DFT results

compound  symmetry  case  theory  remark  calculated E_g [eV]  measured
Ga₅CuSe₈  P4̄2m, tetragonal  -  PBE0  -  2.24  -
SnAl₂ZnO₆  P3̄m1, trigonal  under biaxial strain of +2% in the (0001) plane, other dimensions fixed  r2SCAN  -  0.00  -
AuSe₂NbO₇  Cmcm, orthorhombic  -  PBE+D3(BJ)  -  0.59  -
Cu₁₁Ag₃Co₂  P3m1, trigonal  ε = -2.4% along [0001], all other strain components zero  LDA  -  0.00  -
Mo2Ti2Si3Ge  Pm  +0.5% biaxial strain in the (001) plane  PBEsol  -  0.00  -
MgSnZn2O4  P-42m  -  HSE06@PBE  doubtful: the step to a band edge, which was taken from another method's bands, may not hold here  1.48  -
Sb₂SSe₂  P3m1, trigonal  at 3 GPa  PBE+D3(BJ)  -  0.24  Sb2SSe2 (alloy, Pnma): band gap 1.25 eV (nanostructure, optical absorption)
SnSi₁₁  R3, rhombohedral  under biaxial strain of +4.5% in the (0001) plane, other dimensions fixed  PBEsol  -  0.22  -
WMoS₄  P6̄m2, hexagonal  +0.5% equibiaxial strain in (0001)  r2SCAN  -  0.92  unstrained WMoS4 (alloy, P63/mmc): band gap 1.4 eV (photoluminescence at ambient conditions)
Pb₂Ru₃Se₂  R3̄m, rhombohedral  -  PBEsol  -  0.00  -
Al₂LuLaO₆  I4̄2m, tetragonal  -  PBEsol0  -  6.03  -
Ti₃PbSr₂O₉  P4/mmm, tetragonal  at 16 GPa  HSE06  -  3.15  -
Ga₃InN₄  P3m1, trigonal  +1% equibiaxial strain in (0001)  PBE0@PBE  -  2.26  In0.25Ga0.75N (alloy, wurtzite, P63mc): band gap 2.71 eV (film, spectroscopic ellipsometry)
PtZrSi₂  Pmn2₁, orthorhombic  +3% equibiaxial strain in (001)  PBEsol  -  0.00  -
PbHfCa₂O₆  P4/mmm, tetragonal  -  PBEsol  -  0.83  -
PbGeO₄  Cmmm, orthorhombic  lattice parameters set to TiGeO₄ values  PBEsol0  -  3.19  -
AuTe2I  Pmma  -  PBEsol  -  0.00  -
ScNi  Pm3̄m, cubic  -  WC  -  0.00  -
In₇Cu₂Ag₂Au  P2, monoclinic  -  PBEsol  -  0.00  -
Cd2Zn2S3Se  P3m1  +1.5% biaxial strain in the (0001) plane, other dimensions held  B3LYP  -  2.12  -
RuSbAs  Pmn2₁, orthorhombic  -  HSE06  -  0.67  -
GaP (gallium phosphide)  -  -  GW (G0W0 from LDA)  -  2.34  band gap 2.26 eV (approximate)
Al₆Cu₅Rh  Pmmm, orthorhombic  -  PBE  -  0.00  -
Ru₃LaSiSb  P6̄m2, hexagonal  ε = +1.6% along [11̄00], all other strain components zero  PBE  -  0.00  -
LuAl3O6  R3  -  PW91  -  5.19  -
TaLi₂SbO₆  P4/m, tetragonal  -  HSE06@PBE  -  3.38  -
CaAgAs  P-62m  +1.6% biaxial strain in the (0001) plane  r2SCAN  -  0.00  -
BaCaHf2O6  P4/mmm  on the lattice of BaSrHf2O6  mBJ  -  5.01  -
AlCl₃ (aluminum chloride)  -  free-standing 2D crystal, +3% in-plane biaxial strain  PW91  -  5.24  -
NbZrHfN₃  Imm2, orthorhombic  +0.75% equibiaxial strain in (100)  PBE  -  0.00  -
HfZr₃O₈  C2/c, monoclinic  -  HSE06  -  5.84  -
CsCu3S2  C2/m  -  HSE06  -  1.80  -